Simulation summary

crystal	symmetry	functional	result	observed
1T-HfS<sub>2</sub>	-	hybrid DFT (HSE06)	theoretical E<sub>gap</sub> 1.7 eV	band gap 1.96 eV (indirect)
CuHMoNaO<sub>5</sub>	Pnma	DFT (r2SCAN)	cell volume per atom 12 A^3/atom	-
gamma-BeF<sub>4</sub>Na<sub>2</sub>	Pnma	r2SCAN+rVV10	net spin moment 0.0 μB/atom	-
FeMnO<sub>3</sub>	R-3	r2SCAN+U	crystal density 5.21 g/cm^3; formation energy ΔE<sub>cp</sub> relative to the most competing phases 61 meV per atom; N(E<sub>F</sub>) 0.35 per eV per atom	FeMnO3 (bixbyite, Ia-3): density 5.032 g/cm³ (X-ray)
CCl<sub>2</sub>NP	Pnma	r2SCAN+D4	net spin moment 0.0 μB/atom	-
AuSnY	P6<sub>3</sub>mc	DFT (r2SCAN)	crystal density 9.51 g/cm^3; formation energy ΔE<sub>cp</sub> relative to the most competing phases 51 meV per atom; crystal binding energy relative to isolated atoms 4.51 eV atom⁻¹; N(E<sub>F</sub>) 0.119 per eV per atom	-
CPbSm<sub>3</sub>	Pm-3m	the Hubbard-I limit (on PBEsol, with multiplets scaled to measurement)	unoccupied 4f level position (E<sub>F</sub> = 0) 1.42 eV; Hubbard-I lanthanide valency 3	-
U3Rh2CuZn3	P-62m	DFT (r2SCAN)	ΔH<sub>f</sub> -0.4 eV atom⁻¹	-
Ag<sub>2</sub>Na<sub>3</sub>Te<sub>10</sub>Tm<sub>5</sub>	C2/m	DFT (PBEsol)	f-electron excitation energy to the unoccupied bands in the Hubbard-I approximation 5.9 eV	-
BaMgPt	Pnma	DFT (r2SCAN)	theoretical E<sub>gap</sub> 0.0 eV	-
Cs9Ni8O17	Imm2	r2SCAN+U	ΔH<sub>f</sub> -1.2 eV atom⁻¹	-
tetragonal cuprous aluminum tetrachloride	I-4, No. 82	r2SCAN+rVV10	cell volume per atom 23 A^3/atom	CuAlCl4 (Pna21): volume 25.06 Å³/atom (293 K, diffraction)